First-principles data

ZrGeSeTe3 (space group Cmc21, no. 36) by PET-MAD-S 1.6+D3(BJ) (machine-learned potential) → V/N 29.0 A^3/atom
ZnGeN2 (space group I-42d) by HSE06 → V/N 11.4 A^3/atom; vs experiment: ZnGeN2 (Pna21): volume 11.40 Å³/atom (diffraction)
Bi2SSe2 (space group C2/m, no. 12) by HSE06+D3(BJ) → V/N 26.3 A^3/atom
CaMgAg3AuIn2 (space group Cm, no. 8) by PET-OMat-S (machine-learned potential) (remark: doubtful) → V/N 20.6 A^3/atom
NbMo2Rh (space group Ama2, no. 40) by r2SCAN → V/N 15.8 A^3/atom
ordered RbLiZnTe1.5S0.5 (space group C2, no. 5) by PBEsol (remark: doubtful: it relaxed to a cell whose proportions differ from the given one's by over 8%) → V/N 27.0 A^3/atom
KHgTlTe (space group F-43m) by HSE06 → V/N 34.8 A^3/atom
Sc4AsP2S (space group Cmmm, no. 65) by r2SCAN → V/N 18.9 A^3/atom
Ba2Pb2Ta3NbO12 (space group I4mm) by PBEsol → V/N 13.4 A^3/atom
Ta4SeS7 (space group Pm) by rev-vdW-DF2 → V/N 19.5 A^3/atom
Ba2PrSbO6 (space group R-3) by PBEsol → V/N 15.5 A^3/atom
cubic Laves phase ZrNi2 by r2SCAN → V/N 13.8 A^3/atom; vs experiment: volume 13.84 Å³/atom (diffraction)
Y2PdGe (space group P21/m, no. 11) by PBEsol → V/N 22.3 A^3/atom
Ta4C2SbAs (space group P-6m2, no. 187) by SevenNet-0 (machine-learned potential) → V/N 15.2 A^3/atom
ordered ZnGe0.5Si0.5As2 (space group I-4, no. 82) by HSE06 → V/N 22.2 A^3/atom
Au2Zn3 (space group Fdd2, no. 43) by PET-MAD-S 1.6 (machine-learned potential) → V/N 15.6 A^3/atom
Zr3Pt2PdZn3 (space group P-62m, no. 189) by PBEsol → V/N 16.9 A^3/atom
Cr3Pd (space group Pm-3n, no. 223) by r2SCAN → V/N 12.3 A^3/atom
Ga5AsNSb3 (space group Cm, no. 8) by PBEsol → V/N 23.1 A^3/atom
CsOsF6 (space group R-3m) by AM05 → V/N 20.0 A^3/atom
Sc2CrF8 (space group C2/m, no. 12) by PET-OMat-S (machine-learned potential) → V/N 13.4 A^3/atom
ordered K2PdTe1.5Se0.5 (space group Cm, no. 8) by HSE06 → V/N 32.6 A^3/atom
MnAg2Au6Cu2 (space group C2/m, no. 12) by PBEsol → V/N 15.7 A^3/atom
Ni2Cu3In5 (space group Cm) by MACE-MPA-0 (machine-learned potential) → V/N 17.3 A^3/atom